Calculated properties

[AM05] ZnSnS2 (R3m): me* = 0.43 m_e
[PW91] tetragonal tungsten trioxide (P4/nmm), +2.25% [001] uniaxial strain, lateral dimensions fixed (remark: doubtful): directional harmonic mean hole mass ⟨1/mh*⟩⁻¹ = 1.622 m_e
[GGA-PBEsol] platinum monogermanide (PtGe) (P6₃/mmc) (remark: doubtful: it includes the strain energy of another functional's geometry): relative energy vs. the Pnma polymorph = 52.85 meV/atom
[GGA-PBEsol] CuAl2-type chromium diantimonide, magnetic ordering: ferromagnetic: magnetic moment per atom = 0.6 Bohr magnetons per atom; vs measured: CrSb2 (I4/mcm): saturation moment per atom 0.4 μB (saturation moment)
[HSE] MnBiSbTe4, sheet, +1.2% biaxial strain in its plane: magnetic moment per atom = 0.7 Bohr magnetons per atom
[GGA-PBE] ordered AlSb₀.₇₅P₀.₂₅ (P4̄3m), under biaxial strain of -1% in the (001) plane: calculated minimum direct band gap = 0.885 eV
[BLYP] BiAs₅Se₂Te₇, freestanding sheet: conduction band minimum below the vacuum level = 4.2 eV
[GGA-PBE] Al₂Zn₃Pd₃ (Pmm2), under 12 GPa: distance from palladium to the furthest atom in its first coordination sphere = 2.789 Å, change in cell volume = -7.660 %
[r²SCAN+rVV10] GeSb2S2Te2 (R3m) (remark: doubtful: it includes the strain energy of another functional's geometry): formation enthalpy = -0.1 eV atom⁻¹
[r²SCAN] SnPbO₂Te (I4mm): DOS within ~0.2 eV of EF = 0.280 states/eV per atom
[SCAN] ordered Al₀.₅Ga₀.₅P (P4̄m2): average volume per atom = 20 Å^3/atom
[HSE] magnesium tin nitride (MgSnN₂) (R3m): calculated minimum direct band gap = 0.706 eV; vs measured: MgSnN2 (alloy, Fm-3m): band gap 2.3 eV
[GGA-PBE] Na3TaNb2O9 (Cm) (remark: doubtful: it includes the strain energy of another functional's geometry): formation enthalpy = -2.5 eV atom⁻¹
[GGA-PBE] Dy12Mn6Al (Im-3): unit-cell parameter a = 9.683 Å
[LDA] Al2SeS (P3m1), P3m1 order with 0% unlike pairs: calculated energy gap = 1.2 eV
[GGA-PBEsol] PZT 50/50 (Pb₂ZrTiO₆) (P4/mbm): calculated density = 8.322 g/cm^3, nearest-neighbor distance averaged over all atoms = 2.125 Å, unit-cell parameter a = 5.655 Å, unit-cell edge length c = 8.106 Å